Simulation summary

ScTiCoZn (space group F-43m, No. 216) by r2SCAN => E_form -0.27 eV atom⁻¹
La6Ga24Sb29 (space group P-3m1, No. 164) by PBEsol => E_form -0.33 eV atom⁻¹
Mg2SiO4 (space group Fd-3m) by r2SCAN => E_form -3.02 eV atom⁻¹; vs observed: formation enthalpy -2130 kJ/mol (298.15 K)
In3SbSe2 (space group I4/mmm, No. 139) by r2SCAN+rVV10 => incompressibility 60 GPa
IrV2O6 (space group P42/mnm) by r2SCAN => net magnetization 0.11 Bohr magnetons per atom
CrCl2 (space group Pnnm) by r2SCAN => incompressibility 20 GPa
Dy2Ni3B6 (space group Cmmm, No. 65), compare: mixture by PBEsol against the same mixture => ΔE vs. competing-phase mixture (PBEsol) -8 meV per atom
Cu2ZnSiTe3S (space group Cm, No. 8) by perturbation theory (r2SCAN) => electronic contribution to the dielectric constant as entered in AMSET 9.9
ordered Rb0.5K0.5Ni2CoO6 (space group C2/m, No. 12), (001) face, NM calculation by r2SCAN+U => surface energy per unit area 0.41 J/m2
ZnHfO3 (space group R-3c, No. 167) by Meep, on r2SCAN with the gap of HSE06 => 193 nm extinction ratio as a wire-grid polarizer 6.3 dB, 193 nm transmittance as a wire-grid polarizer 56 %
ZnBi2 (space group P41212, No. 92) by HSE06 => cell volume per atom 35.4 Å^3/atom
HgAsP (space group Pna21), temperature: 900, bands: hse06, carriers: electrons, doping: 19 by strained cells' stresses (r2SCAN) => longitudinal (P-wave) modulus fed into AMSET 83 GPa
NiWSe2Cl2 (space group P3m1, No. 156) by HSE06 => calculated bandgap energy 1.53 eV
ordered K0.5Na0.5Sn0.5Si1.5As3 (space group P-1, No. 2) by r2SCAN => lattice thermal conductivity along the most conductive direction at 300 K (BTE, r2SCAN) 0.85 W/(m·K)
ScInS2 (space group R-3m, No. 166) by G0W0@r2SCAN, with spin-orbit coupling where it matters, averaged at 300 K, over all directions => mean G₀W₀ electron effective mass 0.70 m_e
AgBi4Te2 (space group P-3m1, No. 164) by r2SCAN+rVV10 => incompressibility 37 GPa